At the DFT-PBEsol level, Ga7Te10 [R32, rhombohedral] (2 GPa) shows a volume of 28.7 Å³ per atom. Measurements on Ga7Te10 (R32) at ambient pressure find a volume of 31.10 Å³/atom (diffraction). According to DFT-PBE, La5AlO9 [R3, rhombohedral] has a volume of 16.1 Å³ per atom. At the PET-OMat-S (machine-learned potential) level, TiMo4 [R-3m, rhombohedral] (4 GPa) shows a volume of 16.0 Å³ per atom. At the DFT-PBEsol level, CdHgO2 [P4/mmm, tetragonal] (uniaxial strain ∥ [100]: +1.5%) shows a volume of 13.7 Å³ per atom. Experimentally, unstrained CdHgO2 (C2/m) has a volume of 15.04 Å³/atom (diffraction).